trigonal Al₃B₃As₄Sb₂ in P3m1, No. 156 ((0001) in-plane biaxial strain of +1.5%) was studied in r2SCAN+SOC, where its volume equals 20.5 Å³/atom.

Within vdW-DF3-opt2, tetragonal BiBaNa in P4/nmm, No. 129 is found to have a volume of 36.5 Å³/atom. Experiment gives BiBaNa (P-62m) a volume of 36.16 Å³/atom (diffraction).

Within r2SCAN+SOC, tetragonal Rh₂NbTi₅ in P4̄m2, No. 115 is found to have a volume of 15.9 Å³/atom.

ZrTiB4 in P6/mmm (2 + 2 superlattice) was studied in N12, where its volume equals 9.2 Å³/atom.

Within rVV10, monoclinic Ga₂In₂SSe₃ in Pm, No. 6 is found to have a volume of 27.2 Å³/atom.

Within r2SCAN+rVV10, monoclinic VHfS₂Se₂ in C2/m, No. 12 is found to have a volume of 21.4 Å³/atom.

Within HSE06, Sc2Cd in P63/mmc is found to have a volume of 22.9 Å³/atom.

tetragonal Ga₂CS in I4̄2d, No. 122 was studied in PET-OMAD-S (machine-learned potential), where its volume equals 15.6 Å³/atom.

tetragonal TaScO₄ in I4̄m2, No. 119 (-0.75% uniaxial deformation along [001]) was studied in PBEsol, where its volume equals 13.1 Å³/atom.

K2Li2PtO4 in C2/m was studied in mBEEF, where its volume equals 12.2 Å³/atom.

trigonal Ag₂CaSe₂ in P3̄m1, No. 164 was studied in LDA, where its volume equals 21.4 Å³/atom.

tetragonal rutile SnO₂ ((100) in-plane biaxial strain of +2%) was studied in LDA, where its volume equals 12.3 Å³/atom. Experimentally, unstrained SnO2 (P42/mnm) has a volume of 11.91 Å³/atom (diffraction).

orthorhombic VW₃CN in Imm2, No. 44 was studied in HSE06, where its volume equals 11.6 Å³/atom.

tetragonal AuRb₃I₂ in I4/mmm, No. 139 was studied in LDA, where its volume equals 42.4 Å³/atom.

cubic HfSnF₆ in Fm3̄m, No. 225 was studied in PET-MAD-S 1.6 (machine-learned potential), where its volume equals 21.6 Å³/atom.

tetragonal Ti₂W₂GeSi₇ in P4mm, No. 99 was studied in HSE06, where its volume equals 13.8 Å³/atom.

trigonal AgIr₂Ru in P3m1, No. 156 was studied in r²SCAN, where its volume equals 14.8 Å³/atom.

cubic MnFe₇ in Im3̄m, No. 229 was studied in r²SCAN, where its volume equals 12.1 Å³/atom.

Within HSEsol, orthorhombic Al₅Nb₃ in Fmm2, No. 42 is found to have a volume of 16.4 Å³/atom.

Within r²SCAN, rhombohedral AuIr₂Sc₄ in R3̄m, No. 166 is found to have a volume of 19.2 Å³/atom.

Within PBEsol, RuCuGaAl in F-43m is found to have a volume of 13.1 Å³/atom.

orthorhombic PdRa₂O₃ in Immm, No. 71 was studied in r²SCAN, where its volume equals 18.9 Å³/atom.

rhombohedral CuK₅SbAs in R3m, No. 160 was studied in r²SCAN, where its volume equals 33.3 Å³/atom.

monoclinic Ag₂SrBaS₂Se in Cm, No. 8 was studied in r²SCAN, where its volume equals 27.0 Å³/atom.